At the r²SCANh level, CF2OS (space group P2_1/c) (-2.25% (010) biaxial strain) shows a calculated minimum direct energy gap of 4.645 eV.

At the DFT-r2SCAN level, Sn3Ag4Ba2As (space group P-4m2) shows an electronic density of states near the Fermi level (within about 0.2 eV) of 0.413 states/eV per atom.

At the PET-OMat-S (machine-learned potential) level, Co4CuV5 (space group P4/mmm) shows an elastic stiffness constant C44 of 110.2 GPa, a νH of 0.342, a polycrystalline P-wave velocity of 6.051 km s⁻¹, a transverse sound velocity vt of the polycrystalline aggregate of 2.964 km s⁻¹ and a ΘD (elastic) of 434.3 K.

According to SevenNet-l3i5 (machine-learned potential), Ga2MgTe4 (space group I422) (at 6 GPa) has an atomic volume of 26 Å³ per atom.

According to DFT (LDA), Al4Cu3Pt (space group Im-3m) has a formation enthalpy of -0.4 eV atom⁻¹.

According to PET-MAD-S 1.6 (machine-learned potential), Ga4Ag4S6TeSe (space group P1) has a min. optical phonon freq. at Γ (imag. as negative) of 24.63 cm^-1.

At the r²SCAN+rVV10 level, β-SnS (space group Cmcm) (+0.8% [010] uniaxial strain) shows a maximum first-shell Sn–neighbour separation r_max of 2.891 Å and a mean transverse strain ε_trans of -0.071 %.

At the BEEF-vdW level, Sn8AuAg (space group C222) shows a formation enthalpy of 0.0 eV atom⁻¹.

At the DFT-r2SCAN level, alpha-quartz GeO2 (space group P3121) (+1.5% uniaxial strain along [1-100]) shows an atomic volume of 14 Å³ per atom. Experimentally, unstrained GeO2 (P3221) has a volume of 13.53 Å³/atom (diffraction).

At the DFT (LDA) level, C6H8O4 (space group P1) (at 2 GPa) shows a direction-averaged hole mass mh (harmonic mean) of 3.435 m_0.

According to DFT-HSE06, PdHfSc2 (space group P4/mmm) has an electronic density of states near the Fermi level (within about 0.2 eV) of 0.729 states/eV per atom and an average vF of 4.203 10⁵ m/s.

At the DFT-r2SCAN level, NbRu2Al (space group Pm-3m) shows an atomic volume of 15 Å³ per atom. Experimentally, NbRu2Al (Fm-3m) has a volume of 14.43 Å³/atom (diffraction).

At the MACE-MPA-0 (machine-learned potential) level, HgZnSSe (space group P63mc) shows a compression modulus of 52 GPa.

At the PET-OMAD-S (machine-learned potential) level, HgAuSc (space group P4/mmm) (constrained to the ScAuAg lattice) shows a G_VRH of 39.93 GPa, a Hill-averaged Young's modulus of 109.6 GPa, an elastic stiffness constant C11 of 162.2 GPa, an elastic stiffness constant C12 of 146.3 GPa, an elastic stiffness constant C13 of 111.4 GPa and an elastic stiffness constant C33 of 223.3 GPa.

According to DFT-PBEsol, Cr3Ga2 (space group P4/mbm) (remark: not the ground state) has a total magnetic moment per atom of 0.4 μB/atom.

At the SOGGA11 level, Mn2Pt3Au3 (space group Pmmm) shows a calculated E_gap of 0.0 eV.

At the WC level, CrCa2O4 (space group I4/mmm) shows a total magnetic moment per atom of 0.3 μB/atom.

At the DFT-r2SCAN level, Sn3Pb2O8 (space group C2/m) shows a compression modulus of 72 GPa.

At the LDA (VWN) level, MnFe3Pd (space group I4mm) shows an electronic density of states near the Fermi level (within about 0.2 eV) of 1.350 states/eV per atom, a spin polarization near EF of -10.09 % and a max. atomic spin moment ms of 2.961 μ_B.

At the PBEsol+D3 level, SnMg2SiN4 (space group I-4) shows a ΘD (elastic) of 580.9 K.

According to DFT-PBEsol, Li3SbO4 (space group C2/m) has a formation enthalpy of -1.9 eV atom⁻¹.

According to PBE+U, Mn2CsF5 (space group Imma) has a total magnetic moment per atom of 0.0 μB/atom.

At the MEAM (force field) level, Cr6Fe7 (space group R-3m) ((0001)-plane biaxial strain: +2%, cell clamped out of plane) shows an E_strained − E_unstrained of 11.58 meV/atom and an average of the two in-plane principal stresses (tension taken as positive) of 7.180 GPa.

According to SevenNet-0 (machine-learned potential), Pd12Mn3Zr (space group P4/mmm) has a min. optical phonon freq. at Γ (imag. as negative) of 47.98 cm^-1.